First-principles data

Co3N2 in I4/mmm, tetragonal | DFT-HSE06 | net spin moment 0.2 μB per atom
La2WO6 in Pmn21, orthorhombic | DFT-r2SCAN | unit cell dimension a 16.58 Å | unit-cell parameter b 8.889 Å | lattice parameter c 5.529 Å | crystal density 6.818 g/cc | average nearest-neighbor distance 2.025 Å | min. O–1NN distance 1.771 Å [observed: a = 16.555, b = 8.886, c = 5.521 Å (298 K, diffraction, on the paper's own axes)]
UNBr in P4/nmm | vdW-DF2 (remark: doubtful) | density of states within about 0.2 eV of the Fermi energy 1.099 states/eV per atom | spin polarization P close to the Fermi level 100 %
Rh3Co4Ti in Pmm2, orthorhombic | SevenNet-0 (machine-learned potential) | G_VRH 33.61 GPa | polycrystalline Young's modulus (Hill) 94.77 GPa | Voigt-Reuss-Hill Poisson ratio ν_VRH 0.410 | longitudinal sound velocity vl (polycrystalline) 4.763 km s⁻¹ | transverse wave speed cT in a polycrystalline solid 1.861 km s⁻¹ | θD from elastic constants 269.4 K
Ti4MnCu in P4/mmm | DFT-HSE06 (remark: doubtful: it includes the strain energy of another functional's geometry) | ΔEf 0.2 eV per atom
scheelite-type SmAsO4, -0.8% biaxial strain in the (001) plane | DFT-r2SCAN | net spin moment 0.8 μB per atom
Ni2PtAl5 in Imm2, orthorhombic | BEEF-vdW | ΔEf -0.5 eV per atom
NbPt6Ga in P4/mmm | DFT-r2SCAN | calculated bandgap 0.0 eV